DFT results

formula; symmetry; measured; theory; remark; ω_max(Γ) [cm^-1]
KCa4(BO3)3; Ama2; -; DFT (PBEsol); without LO-TO splitting; 1295
monoclinic GaPO₄; Cc; -; r2SCAN meta-GGA; without LO-TO splitting; 1181
hexagonal RbScO₂; P6₃/mmc; -; HSE06 hybrid DFT; without LO-TO splitting; 611
monoclinic Sr₂IrTaO₆; P2₁/c; -; r2SCAN meta-GGA; without LO-TO splitting; 838
orthorhombic Li₂Si₃O₇; Pbcm; -; r²SCAN+rVV10; without LO-TO splitting; 1267
orthorhombic CsGe₂SiP₃; Pmc2₁; -; r²SCAN+rVV10; without LO-TO splitting; 513
monoclinic KAlSi₂O₆; P2₁; -; r2SCAN meta-GGA; without LO-TO splitting; 1149
YAgCdP2; P3m1; -; r²SCAN+rVV10; without LO-TO splitting; 291
cubic Na₃SbS₄; I-43m; -; DFT (PBEsol); without LO-TO splitting; 366
monoclinic GeSi₂O₆; C2; -; r2SCAN meta-GGA; without LO-TO splitting; 1120
MoP2H; R-3m; -; r²SCAN+rVV10; without LO-TO splitting; 2387
tetragonal ZnIn₂Te₄; I-4; highest zone-centre phonon 171 cm⁻¹ (far-infrared reflectivity); r²SCAN+rVV10; without LO-TO splitting; 182
monoclinic PdRuAs₂S₂; P2₁; -; r²SCAN+rVV10; without LO-TO splitting; 384
rhombohedral BaO; R3m; BaO (Fm-3m): highest zone-centre phonon 146 cm⁻¹ (infrared TO mode); r2SCAN meta-GGA; without LO-TO splitting; 487
trigonal LaGeTaO₆; P312; -; r2SCAN meta-GGA; without LO-TO splitting; 762
RbNi2Se3; R-3m; -; r2SCAN meta-GGA; without LO-TO splitting; 293
cubic TlInCl₂; Fm-3m; -; r²SCAN+rVV10; without LO-TO splitting; 140
Na2CO3; Cc; Na2CO3 (C2/m): highest zone-centre phonon 1425 cm⁻¹ (film, 80 K, infrared absorption); r2SCAN meta-GGA; without LO-TO splitting; 1454
hexagonal AgBr; P6₃/mmc; AgBr (Fm-3m): highest zone-centre phonon 79 cm⁻¹ (290 K, far-infrared reflection); r2SCAN meta-GGA; without LO-TO splitting; 149
LiAuS; Cmcm; -; r²SCAN+rVV10; without LO-TO splitting; 413
BaNbSbO6; Pc; -; r2SCAN meta-GGA; without LO-TO splitting; 805
orthorhombic TiO₂; Pmmn; TiO2 (rutile, P42/mnm): highest zone-centre phonon 826 cm⁻¹ (single crystal, B2g mode); r²SCAN+rVV10; without LO-TO splitting; 716
rhombohedral La₂MgZrO₆; R-3; -; r2SCAN meta-GGA; without LO-TO splitting; 704
orthorhombic SrZrO₃; Pnma; -; r2SCAN meta-GGA; without LO-TO splitting; 787